DFT results

HSE06 hybrid DFT run on Ge2Te3 in Cc finished: calculated energy gap = 0.20 eV
r2SCANh run on AgCuHgGeTe4 in I-4 finished: calculated energy gap = 0.27 eV
r2SCAN meta-GGA run on Li6TlPb3 in P21/m finished: calculated energy gap = 0.00 eV
HSE06+D3 run on SnSe2 in I-42d finished: calculated energy gap = 1.96 eV; vs experimental value: SnSe2 (trigonal, P-3m1): band gap 0.97 eV
HSE06 hybrid DFT run on chalcopyrite cadmium silicon arsenide in I-42d finished: calculated energy gap = 1.52 eV; vs experimental value: band gap 1.55 eV (chalcopyrite, 298 K, direct)
r2SCANh run on Rb2PbO3 in Cmc21 finished: calculated energy gap = 2.67 eV
r2SCAN meta-GGA run on LiScVO4 in Imma finished: calculated energy gap = 0.50 eV
HSE06 hybrid DFT run on AlGe3C3N in Pm finished: calculated energy gap = 2.78 eV
r2SCAN0 run on SrPbO2 in C2/c finished: calculated energy gap = 3.24 eV
vdW-DF-cx run on BiSiTe3 in P-31m finished: calculated energy gap = 0.48 eV; vs experimental value: BiSiTe3 (R-3): band gap 0.25 eV (infrared absorption edge)
HSE06 hybrid DFT run on CdZn2O3 in Cc finished: calculated energy gap = 1.73 eV
HSE06 hybrid DFT run on Er5CuS4 in C2/m (remark: 4f levels left out) finished: calculated energy gap = 0.00 eV
HSE06 hybrid DFT run on RbTbCdTe3 in Cmcm (remark: 4f levels left out) finished: calculated energy gap = 2.16 eV
r2SCAN meta-GGA run on rock-salt cerium monosulfide finished: calculated energy gap = 0.00 eV; vs experimental value: band gap 0 eV (cubic, metallic, no gap)
r2SCAN meta-GGA run on Nd5V2O12 in C2/m (remark: 4f levels left out) finished: calculated energy gap = 0.79 eV
r2SCAN meta-GGA run on HfZrB4 in Pmmm finished: calculated energy gap = 0.00 eV
r2SCAN+rVV10 run on cobalt thiogallate (CoGa2S4) in I-4 finished: calculated energy gap = 1.57 eV
r2SCAN meta-GGA run on Dy4CoCu3 in Pmm2 (remark: 4f levels left out) finished: calculated energy gap = 0.00 eV
HSE06 hybrid DFT run on La2HgS4 in I-42d finished: calculated energy gap = 2.14 eV
HSE06 with spin-orbit coupling run on InSbS in C2/m finished: calculated energy gap = 1.34 eV
DD-RSH-CAM run on Tm3Al5O12 in Ia-3d (remark: 4f levels left out) finished: calculated energy gap = 8.40 eV
HSE06 hybrid DFT run on Sr2Pb3O8 in P63mc finished: calculated energy gap = 2.25 eV
DD-r2SCANH run on cotunnite-type calcium fluoride finished: calculated energy gap = 13.26 eV; vs experimental value: CaF2 (Fm-3m): band gap 12.0 eV
r2SCAN+U run on HfTiO4 in P2/c finished: calculated energy gap = 3.79 eV; vs experimental value: HfTiO4 (orthorhombic, Pbcn): optical gap 3.42 eV (film, annealed, indirect allowed transition, XPS Hf:Ti 0.38:0.62, optical absorption)